Computed values

Within DD-r²SCANH, In<sub>2</sub>MgSe<sub>2</sub>S<sub>2</sub> (C2) is found to have a theoretical band-gap energy of 2.74 eV.
α-arsenic telluride (C2/m) ((100) in-plane biaxial strain of -1.6%) was studied in HSE06+D3, where its theoretical band-gap energy equals 0.74 eV. Measurements on unstrained As2Te3 (monoclinic, C2/m) find a band gap of 1.0 eV (0 K).
Within hybrid DFT (HSE06), Ru<sub>2</sub>YLaCSi<sub>2</sub> (Cm) is found to have a theoretical band-gap energy of 0.00 eV.
Within hybrid DFT (HSE06), ZnSnP14 (Pnma) (+3% uniaxial strain along [010]) is found to have a theoretical band-gap energy of 1.72 eV. As measured, unstrained ZnSnP14 (Pnma) has a band gap of 1.6 eV.
YSc2InN4 (Pmmm) was studied in hybrid DFT (HSE06), where its theoretical band-gap energy equals 1.73 eV.
Within DFT (LDA), TeS2 (P212121) is found to have a theoretical band-gap energy of 0.82 eV.
Within PBEsol+D3(BJ), SbGa3P2As2 (Cm) is found to have a theoretical band-gap energy of 0.00 eV.
Within GLLB-SC, 2H-silver aluminate (+6.75% shear, axes [0001] and [11-20]) is found to have a theoretical band-gap energy of 2.66 eV. In the lab, unstrained AgAlO2 (Pna21) shows a band gap of 2.95 eV (powder).
Within r²SCAN0, silica (SiO<sub>2</sub>) (Cc) is found to have a theoretical band-gap energy of 8.50 eV. As measured, SiO2 (quartz, P3121) has a band gap of 9.0 eV (approximate).
ZrCo6Ge4Si2 (P-6m2) (+2% biaxial strain in the (0001) plane) was studied in DFT (r2SCAN), where its theoretical band-gap energy equals 0.00 eV.
Within HSE06+D3(BJ), C<sub>6</sub>H<sub>10</sub>Se<sub>6</sub> (C2) (under an applied pressure of 6 GPa) is found to have a theoretical band-gap energy of 1.44 eV.
Within hybrid DFT (HSE06), AlIn<sub>5</sub>P<sub>5</sub>As (P3m1) is found to have a theoretical band-gap energy of 1.33 eV.